{"compound": "hcp hafnium", "system": "+2% biaxial strain in the (0001) plane, other dimensions held", "method": "DFT (PBE)", "average DOS within approximately ±0.2 eV of the Fermi level [states/eV per atom]": 0.776, "average vF [10⁵ m/s]": 4.087, "total energy per atom referenced to zero strain [meV atom⁻¹]": 13.88, "mean in-plane stress σ∥ (positive = tensile) [GPa]": 4.648}
{"compound": "rhombohedral gallium fluoride (GaF₃)", "space_group": "R3̄c, #167", "experiment": "a = 5.012, c = 12.99 Å (293 K, diffraction)", "method": "DFT (PBEsol)", "remark": "doubtful", "lattice parameter a [Å]": 4.968}
{"compound": "ceria (CeO2)", "space_group": "Fm-3m", "experiment": "highest zone-centre phonon = 462 cm⁻¹ (cubic fluorite, powder, Raman spectroscopy)", "method": "r2SCAN meta-GGA", "remark": "without LO-TO splitting", "maximum zone-center phonon frequency (no LO-TO splitting) [cm-1]": 435}
{"compound": "rhombohedral zinc silicon nitride (ZnSiN₂)", "space_group": "R3̄m, #166", "system": "+1.5% uniaxial strain along [1-100]", "method": "PBEsol on HSE06 bands + spin-orbit coupling", "spherically averaged electron mobility μn (300 K) [cm2/V·s]": 135.8, "electron mobility along the stress direction at 300 K [cm2/V·s]": 141.0, "electron mobility μe at 300 K averaged over directions normal to the stress axis [cm2/V·s]": 133.2}
{"compound": "tetragonal silver gallium telluride (AgGaTe₂)", "space_group": "I4̄2d, #122", "experiment": "band gap = 1.32 eV (chalcopyrite, 300 K)", "method": "HSE06@PBE", "theoretical bandgap [eV]": 1.11}
{"compound": "tetragonal ordered Sc₀.₅Ga₀.₅N", "space_group": "P4̄m2, #115", "method": "GW (G0W0 from PBEsol)", "theoretical bandgap [eV]": 2.98}
{"compound": "rhombohedral Li₃Zn₂", "space_group": "R3̄m, #166", "method": "r2SCAN meta-GGA", "formation energy [eV/atom]": -0.16}
{"compound": "tetragonal C₂HfNb", "space_group": "P4/mmm, #123", "system": "on the lattice of TaNbC2", "method": "r2SCAN meta-GGA", "ρ(300 K) [uOhm cm]": 16.5}